Computed values

Within r2SCAN meta-GGA, Pt3ZnO7 (space group Pnma, #62) is found to have a B0 of 88 GPa.
Within r2SCAN meta-GGA, Tl3InSb2Te2Se4 (space group P-3m1) is found to have a crystallographic density Dx of 7.11 g/cm3, an energy above the convex hull of competing phases of 29 meV/atom and a cohesive energy Ec of 2.78 eV per atom.
GaLaBa2O5 (space group P21/c, #14) was studied in r2SCAN meta-GGA, where its shear elastic modulus equals 34 GPa and its modulus of elasticity equals 89 GPa.
Within HSEsol, AgMgGaSe3 (space group Cm) is found to have a theoretical electronic band gap of 1.2 eV.
Within r2SCAN meta-GGA, Co4MnY(11-20) (space group P63mc, #186) is found to have a surface energy γ of 1.8 J m-2.
Within r2SCAN meta-GGA, Al10Ga2NiMgSc(001) (space group P4mm, #99) (treated as non-magnetic) is found to have a surface energy γ of 0.7 J m-2.
Within r2SCAN meta-GGA, PaBO4 (space group I41/amd) (temperature: 300) is found to have a maximum directional lattice thermal conductivity at 300 K from the Boltzmann transport equation with r2SCAN of 15.03 W/m-K, a κL (avg., isotopically pure, 300 K, r2SCAN-BTE) of 12.51 W/m-K, a four-phonon scattering rate of heat-carrying phonons normalized to their total rate at 300 K (Boltzmann equation, r2SCAN functional) of 3.8 %, a phonon mean free path at which the normalized cumulative κL reaches 0.5 (BTE with r2SCAN, T = 300 K) of 42.8 nm, a κL along a at 300 K (BTE, r2SCAN) of 11.19 W/m-K and a r2SCAN lattice thermal conductivity κL in the b direction at 300 K from the phonon Boltzmann equation of 11.19 W/m-K.
SnCs5P3 (space group P21/c, #14) was studied in HSE06 hybrid DFT, where its theoretical electronic band gap equals 1.6 eV.
Within r2SCAN meta-GGA, Ir3HoO6 (space group C2/m, #12) (remark: 4f moments left out) is found to have a total magnetic moment per atom of 0.0 Bohr magnetons per atom.
In7CuSe10 (space group P1, #1) (temperature: 300) was studied in r2SCAN meta-GGA, where its maximum directional lattice thermal conductivity at 300 K from the Boltzmann transport equation with r2SCAN equals 1.77 W/m-K, its κL (avg., isotopically pure, 300 K, r2SCAN-BTE) equals 1.48 W/m-K, its four-phonon scattering rate of heat-carrying phonons normalized to their total rate at 300 K (Boltzmann equation, r2SCAN functional) equals 14.0 %, its phonon mean free path at which the normalized cumulative κL reaches 0.5 (BTE with r2SCAN, T = 300 K) equals 85.6 nm, its κL along a at 300 K (BTE, r2SCAN) equals 1.65 W/m-K and its r2SCAN lattice thermal conductivity κL in the b direction at 300 K from the phonon Boltzmann equation equals 1.29 W/m-K.
GaMg2SbTe2 (space group P3m1, #156) (start: r²SCAN, carriers: holes) was studied in G₀W₀@r2SCAN, with spin-orbit coupling where it matters, averaged at 300 K, over all directions, where its direction-averaged hole mass from G0W0 equals 0.22 m_e.
Within the Boltzmann equation for a metal (on r2SCAN's electron-phonon coupling, with PBEsol's spin-orbit correction), Sn4Pt2Ni (space group R-3m, #166) (spin-orbit: if heavy) is found to have a phonon contribution to the electrical resistivity at 300 K at the r2SCAN level, with any spin-orbit coupling (SOC) correction included of 10.78 μΩ·cm, an intrinsic (phonon-limited) resistivity along the easy transport direction at 300 K of 8.47 μΩ·cm, a resistivity anisotropy ρ_max/ρ_min of 2.80, a r2SCAN electron mean free path at 300 K, including any spin-orbit correction of 12.4 nm, an electron transport relaxation time τtr at 300 K (Drude model, r2SCAN, incl. any SOC correction) of 13.2 fs and a r2SCAN resistivity of a square wire of width 8 nm at 300 K, including any spin-orbit correction of 20.5 μΩ·cm.
Within r2SCAN+D4, AuGeTe3 (space group R3m, #160) is found to have a total magnetic moment per atom of 0.0 Bohr magnetons per atom.
Within r2SCAN+U, Pt2Fe2O7 (space group P-1, #2) is found to have a shear elastic modulus of 82 GPa and a modulus of elasticity of 219 GPa.
Within HSE06 hybrid DFT, SnGe5Si4 (space group P1, #1) is found to have a total magnetic moment per atom of 0.0 Bohr magnetons per atom.
La5Sr4C18(203) (space group C2/m, #12) was studied in r2SCAN meta-GGA, where its surface energy γ equals 0.5 J m-2.
Within r2SCAN+rVV10, α-SrCN2 (space group Pnma) is found to have a theoretical smallest valence-to-conduction band separation at the same k-point of 4.59 eV.
Ba2OSe (space group Pnma, #62) was studied in r2SCAN+rVV10, where its cell volume per atom equals 29 Å^3/atom.
Within r2SCAN meta-GGA, Ni4FeGd(102) (space group Pmma, #51) is found to have a surface energy γ of 2.0 J m-2.
Within r2SCAN meta-GGA, MgYLiF6 (space group P312, #149) is found to have a theoretical electronic band gap of 8.7 eV.
PbBi12O20 (space group I23) (wavelength: 248, thickness: 2000, diameter: 50, bias: 3, gap: HSE06, bands: semilocal) was studied in a photodiode's simulation (drift-diffusion, with HSE06's gap and AMSET on r2SCAN's bands), where its photodetector bandwidth equals 0.48 GHz, its quantum efficiency η at λ = 248 nm equals 100 %, its bandwidth-efficiency product equals 0.48 GHz and its saturation photocurrent density equals 102.2 A/cm².
Within r2SCAN meta-GGA, Ti3Al2MgO10(011) (space group Amm2, #38) is found to have a surface energy γ of 1.1 J m-2.
Within Boltzmann transport at a constant relaxation time (r2SCAN's bands fitted to HSE06's, with spin-orbit coupling), P4Se3 (space group R3m, #160) (temperature: 600, bands: hse06, doping: 21) is found to have a thermoelectric power for 10²¹ holes/cm³ at 600 K assuming a constant relaxation time of 166 μV/K, a hole conductivity effective mass at p = 10²¹ cm⁻³ and 600 K of 1.48 m_e, a Fermi surface complexity factor at a hole concentration of 10²¹ cm⁻³ and 600 K of 3.7, a p-type power factor maximised over carrier concentration at 600 K for a 10 fs scattering time of 52.7 μW/(cm K²), a p-type PF_max (best axis, 600 K, τ = 10 fs) of 66.5 μW/(cm K²) and a p-type power factor anisotropy at 600 K (best-axis peak over worst-axis value at the same doping) of 2.6.
Within r2SCAN meta-GGA, TiCuTlCs2Te4 (space group P212121, #19) is found to have a crystallographic density Dx of 5.24 g/cm3, an energy above the convex hull of competing phases of -2 meV/atom and a cohesive energy Ec of 3.23 eV per atom.
Within a model fitted to full electron-phonon transport (PBEsol, on bands fitted to HSE06's), RuSi2 (space group Cmce, #64) is found to have a p-type PF_max (averaged over directions, model fitted to full electron-phonon matrix elements) of 13 μW/(cm K²).
HgCaSi (space group F-43m, #216) was studied in r2SCAN meta-GGA, where its formation energy equals -0.3 eV per atom.
Within r2SCAN+DMFT at 600 K with no U on the anions and a fixed double counting, paramagnetic, from the conductivity under 0.5 eV, Fe5AlS8 (space group F-43m) (double counting: fixed, bands: r2scan, kelvin: 600, wavelength: 5000) is found to have a DMFT plasma energy from the partial conductivity sum rule with a cutoff of 0.5 eV of 1.94 eV.
Within HSE06, on the structure from r2SCAN, SrZrB2O6 (space group R-3, #148) is found to have an ε∞ (HSE06) of 3.08.
Mg10Cr3S13 (space group R3) was studied in r2SCAN meta-GGA, where its total magnetic moment per atom equals 0.0 Bohr magnetons per atom.
Within r2SCAN+rVV10, Al2CaGe2As2 (space group R-3m, #166) is found to have a theoretical smallest valence-to-conduction band separation at the same k-point of 1.04 eV.
Within HSE06 hybrid DFT, Ti2Sc2Be2MgO10 (space group P21/c, #14) is found to have a theoretical smallest valence-to-conduction band separation at the same k-point of 4.97 eV.
Within HSEsol, delta-Ga2O3 is found to have a cell volume per atom of 10 Å^3/atom. As measured, Ga2O3 (C2/m) has a volume of 10.44 Å³/atom (273 K, diffraction).